Computed values

tetragonal ScFeGa5 (space group P4/mmm) by vdW-DF-cx → E_f -0.44 eV/atom
monoclinic Sr2GeO4 (strontium orthogermanate) (space group P2_1/m), at 4 GPa by vdW-DF3-opt1 → atomic volume 14.5 Å^3/atom
tetragonal HfAl2Si (space group I-4m2) by GGA-PBEsol → (ρλ)_c 29.98 10⁻¹⁶ Ω m²
CuSiP2 (space group P-4m2) by GGA-PBEsol → E_f -0.18 eV/atom
HfRhNiSn (space group F-43m) by HSE → incompressibility 182 GPa
La3AuS6 (space group P-1), -2.4% biaxial strain in the (001) plane by GGA-PBEsol (remark: without LO-TO splitting) → ω_max(Γ) 353 1/cm
orthorhombic BiNO2F6 (space group Cmmm), at 1.5 GPa by SevenNet-l3i5+D3(BJ) (machine-learned potential) → atomic volume 13.9 Å^3/atom
MoRu2 (space group P63/mmc) by r²SCAN → atomic volume 14.2 Å^3/atom
rhombohedral InGa4Sb5 (space group R3m) by PET-MAD-S 1.6+D3(BJ) (machine-learned potential) → atomic volume 29.6 Å^3/atom
orthorhombic LaLu3O6 (space group Pmn2_1), +1% biaxial strain in the (100) plane by r2SCANh → calculated band gap Eg 3.73 eV
Sc7InN8 (space group P4/mmm) by r²SCAN → E_f -1.90 eV/atom
monoclinic Ti4MoWC4 (space group Pm), -1.5% biaxial strain in the (001) plane by r²SCAN → lattice constant a 5.182 Å, unit-cell edge length b 2.992 Å, lattice constant c 7.531 Å, ρ 7.588 g/cm3, mean nearest-neighbour distance 2.100 Å, shortest Ti nearest-neighbour distance 2.078 Å
tetragonal RbK2H2F (space group I4/mmm), +1.5% biaxial strain in the (001) plane by GGA-PBEsol → total (electronic + ionic) dielectric constant 8.3
trigonal Ru2AlSi2 (space group P-3m1), on the lattice of Co2AlSi2 by r2SCAN+rVV10 → mean density of states in a window of roughly ±0.2 eV centred on EF 0.435 states/eV per atom
tetragonal Al5P4Sb (space group I-4) by GFN1-xTB (tight binding) → atomic volume 21.9 Å^3/atom
orthorhombic CdZnSeTe (space group I2_12_12_1), at 4 GPa by GGA-PBEsol → lowest optical-branch frequency at the BZ center (negative for an imaginary mode) 32.99 1/cm
ZrNiGe (space group P63mc) by HSE → mean density of states in a window of roughly ±0.2 eV centred on EF 0.202 states/eV per atom
rhombohedral BaSrAsI (space group R3m) by HSE → ρ 4.519 g/cm3, mean nearest-neighbour distance 3.265 Å, lattice constant a 4.725 Å, lattice constant c 24.33 Å, mean As-site bond distance (CN = 6) 3.174 Å
InGa5Al2Sb8 (space group R3m) by PET-OMAD-S (machine-learned potential) → atomic volume 29.4 Å^3/atom
tetragonal LaCoAs (space group I4_1md) by GGA-PBEsol → lowest optical-branch frequency at the BZ center (negative for an imaginary mode) 65.20 1/cm
kesterite-type CZTS, -2.4% biaxial strain in the (001) plane by r²SCAN → lattice constant a 5.284 Å, lattice constant c 11.14 Å, ρ 4.691 g/cm3, mean nearest-neighbour distance 2.308 Å, shortest S nearest-neighbour distance 2.284 Å, distance from S to its farthest first-shell neighbor 2.429 Å [measured: unstrained Cu2ZnSnS4 (kesterite, I-4): density = 4.56 g/cm³; unstrained Cu2ZnSnS4 (tetragonal, I-4): a = 5.434 Å]
trigonal WMoRhAl9 (space group P312) by GGA-PBEsol → elastic stiffness constant C33 271.9 GPa, elastic stiffness constant C44 93.12 GPa, isotropic Poisson ratio (VRH) 0.264, polycrystalline P-wave velocity 6.570 km s⁻¹, transverse acoustic velocity vT in polycrystalline form 3.719 km s⁻¹, Debye temperature ΘD from the average sound velocity 500.6 K
orthorhombic FeB2 (iron diboride) (space group Pnma), at 15 GPa by GGA-PBEsol → atomic volume 6.7 Å^3/atom [measured: FeB2 (P6/mmm) at ambient pressure: volume = 8.12 Å³/atom (diffraction)]
trigonal AgCu4Al3 (space group P3m1) by GGA-PBEsol → elastic stiffness constant C33 185.0 GPa, elastic stiffness constant C44 28.48 GPa, isotropic Poisson ratio (VRH) 0.372, polycrystalline P-wave velocity 4.969 km s⁻¹, transverse acoustic velocity vT in polycrystalline form 2.243 km s⁻¹, Debye temperature ΘD from the average sound velocity 315.1 K